DFT results

According to GGA-PBEsol, LaPd2Au (space group Pmma) has a formation energy of -0.7 eV/atom.

According to r²SCAN, Fe substituting for Nb in Nb2AlC MAX phase (space group P63/mmc) (1 in 16) has a lattice constant a of 3.095 Å, a lattice constant c of 13.90 Å, a mean distance from the doped site to its 3 nearest neighbours of 2.110 Å and a change in volume per atom of -0.984 %.

At the GAM level, the point defect Ta_Sc (next to 3 Al, 4 Cu, 1 Ir and 6 Sc) in Sc4IrCu2Al (space group R-3m) (1 in every 16 substituted) shows a density of states within about 0.4 eV of the Fermi level of 0.681 states/eV per atom.

According to HSE, a (10-10) slab of IrCo2NiGa4 (space group R-3m) (t_film = 3.6 Å) (remark: doubtful: it includes the strain energy of another functional's geometry) has a surface energy of 1.5 J/m2.

At the LDA level, a (11-20) slab of Cd3ZnSTe3 (space group R3m) (t_film = 8.8 Å) shows an electron affinity of 4.1 eV.

According to r²SCAN, Mg4SnS3Te2 (space group Cm) has a lattice constant a of 6.846 Å, a lattice constant b of 3.957 Å, a lattice constant c of 16.59 Å, a density of 4.231 g/cm³, a mean distance to the nearest neighbour of 2.740 Å and a mean distance from S to its 6 nearest neighbours of 2.733 Å.

According to HSE, a neutral Au vacancy in Pd2AuSe3 (space group P-3m1) (36-atom cell) has a density of states within about 0.4 eV of the Fermi level of 0.298 states/eV per atom.

According to PET-OMat-S (machine-learned potential), a (110) slab of CrMn2Al (space group P4/mmm) (t_film = 6.0 Å) has a surface energy of 2.2 J/m2.

At the TM level, a (100) slab of Sr5S4Se (space group C2/m) (t_film = 12.3 Å) shows an ionization potential of 3.5 eV.

According to PET-OMAD-S (machine-learned potential), MgHf12In3 (space group P4/mmm) has a formation energy of -0.1 eV/atom.

According to HSE, Cd substituting for Au in Ta4AuSiC2 (space group P-6m2) (1 in 4) has a density of states within about 0.4 eV of the Fermi level of 0.319 states/eV per atom.

According to HSE, BaCa2MgSi2O8 (space group P-3) has an electron effective mass of 0.41 m_e.

At the HSE level, the point defect Bi_Ca in Ca2Nb2O7 (space group C2/m) (1 in every 6 substituted) shows a calculated widest gap near the Fermi level of 3.298 eV, a calculated gap between filled and empty levels of 0.478 eV and a net spin moment of the cell of 1 μB. When undoped Ca2Nb2O7 (phase not stated) is measured, the band gap is 4.3 eV (powder).

According to DD-RSH-CAM, the point defect Mg_Zn (site 1 of 6) in AgZn3InS5 (space group P1) (1 in every 12 substituted) has a calculated widest gap near the Fermi level of 3.101 eV and a calculated gap between filled and empty levels of 3.101 eV.

According to GGA-PBEsol, Ba2GaAsP (space group Pmmn) has a density of states within about 0.2 eV of the Fermi level of 0.386 states/eV per atom.

At the SOGGA level, the point defect Mn_V in corundum-type V2O3 (space group R-3c) (6.25% Mn doping) shows a density of states within about 0.4 eV of the Fermi level of 0.765 states/eV per atom, a spin polarisation near the Fermi level of 45.50 %, a net spin moment of the cell of 23.1 μB and a largest spin moment on one atom of 4.000 μB.

According to HISS+SOC, an ultrathin sheet of ScTaO4 (space group P2/m) (3-layer slab) has a calculated smallest direct gap of 5.875 eV.

At the r²SCAN+SOC level, the point defect Hg_Al in Zr6RhAl2 (space group P-62m) (1 in every 6 substituted) (remark: doubtful) shows a substitution energy of 0.6 eV.

At the r²SCAN level, HfZrSi2Se8 (space group I-4) shows an energy of mixing from ZrSiSe4 and HfSiSe4 in the I41/a structure of 0.308 meV/atom.

According to r²SCAN, Bi substituting for W (site 5 of 6) in Ta3W12Mo (space group C2/m) (1 in 36) (remark: doubtful) has a substitution energy of 3.4 eV.

According to r²SCAN, the point defect O_N (site 3 of 3) in Mg2AlTaN4 (space group Pmn21) (1 in every 16 substituted) has a net spin moment of the cell of 1 μB and a largest spin moment on one atom of 0.187 μB.

According to r²SCAN+SOC, a (101) slab of Hf2Ti4In2C (space group I4/mmm) (t_film = 19.6 Å) has a work function of 4.3 eV.

At the BEEF-vdW level, a (100) slab of CaPd2Sn (space group Pna21) (t_film = 11.2 Å) shows a calculated band gap of 0.0 eV.

According to PET-OMat-S (machine-learned potential), a (100) slab of Au2Ag12In5 (space group C2/m) (t_film = 13.1 Å) has a surface energy of 0.5 J/m2.

At the PET-OMat-S (machine-learned potential) level, the point defect Au_Ni in FeNiAl2 (space group P4/mmm) (1 in every 8 substituted) shows a substitution energy of 0.8 eV.

According to r²SCAN+rVV10, a (100) slab of SrCrMn2F8 (space group Cmmm) (t_film = 10.5 Å) (remark: not the ground state) has an electron affinity of 3.1 eV.

At the PET-OMat-S (machine-learned potential) level, Ca2AuN (space group Cmcm) shows a volume of 20 Å³/atom. In the lab, it shows a volume of 19.89 Å³/atom (diffraction).

According to optB88-vdW, Rh6Al2B (space group Fm-3m) has a density of states within about 0.4 eV of the Fermi level of 0.741 states/eV per atom.

According to r²SCAN, a (11-20) slab of HfCu2 (space group P6/mmm) (t_film = 12.7 Å) has a work function of 4.3 eV.

According to vdW-DF-cx, a (100) slab of Y5Bi4Se (space group I4/m) (t_film = 19.4 Å) (remark: doubtful: it includes the strain energy of another functional's geometry) has a surface energy of 1.0 J/m2.

According to PET-OMat-S (machine-learned potential), the point defect P_Sn in kesterite Cu2ZnSnSe4 (1 in every 4 substituted) has a substitution energy of 1.6 eV.

According to HSE, Ba4In4AsP3 (space group Pm) has a calculated band gap of 0.0 eV.